{"formula": "ZnO", "sg": "P6_3/mmc, no. 194", "xc": "PBE+D4", "energy relative to the wurtzite structure [meV/atom]": 269.5}
{"formula": "Er4Mn13B4", "sg": "Cmmm", "xc": "PBE", "lattice constant a [Å]": 12.40, "lattice constant b [Å]": 12.89, "lattice constant c [Å]": 3.901}
{"formula": "InAlPSb", "sg": "P-4m2, no. 115", "xc": "MACE-MPA-0 (machine-learned potential)", "volume [Å³ per atom]": 27.7}
{"formula": "LaMnSi2", "sg": "Cmcm", "case": "-2% biaxial strain in the (100) plane", "xc": "PBEsol", "magnetic moment [μB per atom]": 0.44, "measured": "LaMnSi2 (Cmcm): net moment = 0.45 μB/atom (extrapolated to infinite field, at 4.2 K, by magnetic measurements, on a polycrystal)"}
{"formula": "GaIn5N6", "sg": "P3m1", "xc": "GFN1-xTB (tight binding)", "volume [Å³ per atom]": 16.6}
{"formula": "W3MoGeSi7", "sg": "Cm, no. 8", "xc": "r2SCAN", "shortest distance from Ge to its first shell of neighbours [Å]": 2.598, "longest distance from Ge to its first shell of neighbours [Å]": 2.673}
{"formula": "CoTi", "sg": "Pm-3m, no. 221", "xc": "MACE-MPA-0 (machine-learned potential)", "remark": "without LO-TO splitting", "highest zone-center phonon [cm⁻¹]": 158}
{"formula": "Sc2InN3", "sg": "P-3m1", "case": "at 3 GPa", "xc": "MS2", "hole mass (harmonic mean over directions) [m_e]": 0.410}
{"formula": "Eu3Ni2In7", "sg": "Cmmm, no. 65", "xc": "PBE+U", "magnetic moment [μB per atom]": 1.78}
{"formula": "GdTeF", "sg": "Pnma", "xc": "PBE+U", "magnetic moment [μB per atom]": 0.00}
{"formula": "YbMg2SbBi", "sg": "P3m1, no. 156", "case": "-2.25% strain applied along the [0001] axis", "xc": "SevenNet-l3i5 (machine-learned potential)", "remark": "without LO-TO splitting", "highest zone-center phonon [cm⁻¹]": 210}
{"formula": "Ba3ZrTi2O9", "sg": "Pmm2, no. 25", "case": "(001) in-plane biaxial strain of +1.2%", "xc": "LDA", "calculated smallest direct gap [eV]": 2.406}
{"formula": "ordered HgSe0.25S0.75", "sg": "P-43m, no. 215", "xc": "PBEsol+D3(BJ)", "volume [Å³ per atom]": 25.7}
{"formula": "InAl5N6", "sg": "R32, no. 155", "xc": "PBE0", "calculated band gap [eV]": 4.06}
{"formula": "In3GaAl2Sb6", "sg": "P-4m2, no. 115", "case": "(001) in-plane biaxial strain of +1%", "xc": "MACE-MPA-0 (machine-learned potential)", "energy relative to the unstrained cell [meV/atom]": 1.095, "mean in-plane stress, positive in tension [GPa]": 0.530}
{"formula": "FePt2Ni", "sg": "P4/mmm", "xc": "WC", "calculated band gap [eV]": 0.00}
{"formula": "ZnCdSn2O6", "sg": "R3, no. 146", "case": "+1.2% strain applied along the [0001] axis", "xc": "LDA", "volume [Å³ per atom]": 11.9}
{"formula": "Ni3Fe", "sg": "R-3m, no. 166", "case": "under an applied pressure of 3 GPa", "xc": "PBEsol", "density of states within about 0.2 eV of the Fermi level [states/eV per atom]": 1.212, "mean Fermi velocity [10⁵ m/s]": 2.697, "spin polarisation near the Fermi level [%]": -62.01, "largest spin moment on one atom [μB]": 2.325, "measured": "Fe0.25Ni0.75 (Pm-3m) at ambient pressure: ordered moment = 3.1 μB (single crystal, for Fe, 300 K, atomically ordered, neutron scattering)"}
{"formula": "ordered In0.8Ga0.2As", "sg": "R3m, no. 160", "case": "under an applied pressure of 1 GPa", "xc": "PBEsol", "change in volume [%]": -1.657}
{"formula": "antiperovskite Mn3GaC", "sg": "Pm-3m, no. 221", "xc": "PBEsol", "remark": "doubtful: it includes the strain energy of another functional's geometry", "formation energy [eV per atom]": -0.15}
{"formula": "MnCoC2O6", "sg": "R-3, no. 148", "xc": "r²SCAN+rVV10", "remark": "doubtful: it includes the strain energy of another functional's geometry", "formation energy [eV per atom]": -1.62}
{"formula": "TiSi", "sg": "F-43m, no. 216", "xc": "PBE", "remark": "doubtful: so small a gap may close between the k-points", "calculated band gap [eV]": 0.04, "measured": "TiSi (Pnma): band gap = 0 eV (metallic, no gap)"}
{"formula": "AlSb", "sg": "F-43m", "case": "+1.6% uniaxial strain along [110], other dimensions held", "xc": "PET-MAD-S 1.6 (machine-learned potential)", "lowest optical phonon at the zone centre (negative if imaginary) [cm⁻¹]": 297.0}
{"formula": "YLiSi", "sg": "P-62m, no. 189", "case": "(0001) in-plane biaxial strain of -3.6%", "xc": "rSCAN", "remark": "doubtful", "density of states within about 0.2 eV of the Fermi level [states/eV per atom]": 0.088}